Simulation summary

formula & symmetry & case & measured & theory & remark & result \\
\hline
monoclinic AlScO$_3$ & P2$_1$/m, no. 11 & - & AlScO3 (Pnma): longitudinal speed of sound = 9.25 km/s (polycrystal, bulk density 4.15 g/cm3), transverse speed of sound = 4.86 km/s (polycrystal, bulk density 4.15 g/cm3); AlScO3 (perovskite, Pnma): shear modulus = 140 GPa (isotropic aggregate value) & hybrid DFT (HSE06) & - & computed smallest direct gap 7.004 eV; shear modulus (Hill average) 80.17 GPa; Young's modulus (Hill average) 206.3 GPa; Poisson's ratio (Hill average) 0.286; longitudinal speed of sound in a polycrystal 8.913 km/s; transverse speed of sound in a polycrystal 4.877 km/s \\
Mg5RhCu & P4/mmm & - & - & DFT (LDA) & - & density of states within about 0.2 eV of the Fermi level 0.390 states/eV per atom \\
tetragonal WTiN & P4/nmm, no. 129 & - & - & DFT (r2SCAN) & - & elastic constant C33 531.1 GPa; elastic constant C44 124.1 GPa; Poisson's ratio (Hill average) 0.285; longitudinal speed of sound in a polycrystal 6.286 km/s; transverse speed of sound in a polycrystal 3.447 km/s; elastic Debye temperature 500.5 K \\
Mg2TiPb & P4/mmm & - & - & DFT (PBEsol) & - & lowest optical phonon at the zone centre (negative if imaginary) 137.5 cm⁻¹ \\
monoclinic Ti$_4$W & C2/m, no. 12 & - & - & DFT (r2SCAN) & - & energy of formation 0.02 eV/atom \\
tetragonal MnBeS$_2$ & I-42d, no. 122 & - & - & mBEEF & - & hole mass (harmonic mean over directions) 2.191 m_e; largest spin moment on one atom 4.345 μB; median energy of the optical transitions 7.209 eV \\
tetragonal LaSb$_2$O$_4$Cl & P4/mmm, no. 123 & - & - & DFT (PBEsol) & without LO-TO splitting & top optical phonon 520 cm-1 \\
orthorhombic LiCN & Pnma, no. 62 & +1.2% [001]/[010] shear strain & - & hybrid DFT (HSE06) & - & computed smallest direct gap 7.402 eV; energy relative to the unstrained cell 0.013 meV/atom; shear stress 0.046 GPa \\
tetragonal SrCs$_2$F$_4$ & I4/mmm, no. 139 & - & - & mBEEF & - & computed smallest direct gap 6.503 eV \\
orthorhombic PbMgCs$_2$ & Cmcm, no. 63 & - & - & DFT (PBEsol) & - & energy of formation -0.15 eV/atom \\
tetragonal Hg$_3$SeTe$_2$ & I-4m2, no. 119 & - & - & B3LYP & - & computed band gap 0.26 eV \\
orthorhombic GaAg$_2$Au$_2$ & Cmcm, no. 63 & - & - & DFT (r2SCAN) & - & volume 17.8 Å³/atom \\
TiIrGe & P-6m2 & - & - & DFT (PBEsol) & - & bulk modulus 212 GPa \\
MoO$_3$-II & - & biaxially strained by -1.5% in the (001) plane & unstrained MoO3 (Pnma): volume = 12.69 Å³/atom (diffraction) & rev-vdW-DF2 & - & volume 12.7 Å³/atom \\
SiN2 & Pa-3 & +2.4% uniaxial strain along [001] & - & PET-OMat-S (machine-learned potential) & - & energy relative to the unstrained cell 7.983 meV/atom; uniaxial stress, positive in tension 13.75 GPa \\
rhombohedral Al$_3$Pt$_2$Co$_3$ & R-3m, no. 166 & - & - & EAM (force field) & - & elastic constant C44 20.82 GPa; Poisson's ratio (Hill average) 0.423; longitudinal speed of sound in a polycrystal 4.040 km/s; transverse speed of sound in a polycrystal 1.477 km/s; elastic Debye temperature 211.4 K \\